DFT results

We ran HSE06 on the O_H defect (site 1 of 3) in FrRb4H5 (#71) (1 out of 15) and found that its unit-cell edge length a is 4.328 Å, its b is 6.060 Å, its unit-cell parameter c is 21.71 Å, its average nearest-neighbor distance at the 6-coordinate dopant site is 3.017 Å and its relative change in mean atomic volume is -1.518 %.
When Se substituting for S (next to 1 Cd and 3 Hg) in MgCdHg3S5 (R3m) (1 in 20) is calculated with r²SCAN, the unit-cell edge length a is 4.161 Å, the unit-cell parameter c is 50.76 Å, the average nearest-neighbor distance at the 4-coordinate dopant site is 2.642 Å and the relative change in mean atomic volume is 0.659 %.
In the lab, Ca2CrN3 (P-1) shows a = 5.556, b = 5.72, c = 6.328 Å (single crystal, 173 K, single-crystal X-ray diffraction, on the paper's own axes). When Ca2CrN3 (#2) is calculated with r²SCAN, the unit-cell edge length a is 5.528 Å, the b is 5.698 Å and the unit-cell parameter c is 6.299 Å.
We ran r²SCAN on the Cd_Au defect (8-fold site) in Zr4NbAu3 (#123) (1 out of 12) and found that its unit-cell edge length a is 3.354 Å, its unit-cell parameter c is 14.28 Å, its average nearest-neighbor distance at the 8-coordinate dopant site is 3.033 Å and its relative change in mean atomic volume is 0.563 %.